DFT results

AlGaInSb₃(112̄0) slab in P3m1, No. 156, t_film = 4.5 Å
functional: DFT-PBE
surface formation energy: 0.3 J/m^2

In₅P₂As₃(112̄0) slab in R3m, No. 160, t_film = 6.5 Å
functional: DFT-PBE
computed VBM–CBM gap: 0.6 eV
observed: In5P2As3 (alloy, F-43m): band gap 0.79 eV (film, 77 K, photoluminescence)

Pt₃Sc₂Si₂ in Pbam, No. 55, neutral interstitial Si, vs. pure elements, 28 atoms/cell
functional: WC
remark: doubtful: it includes the strain energy of another functional's geometry
formation energy: 2.5 eV

HfSeTe in P3m1, No. 156
functional: DFT (LDA)
enthalpy of formation: -1.1 eV/atom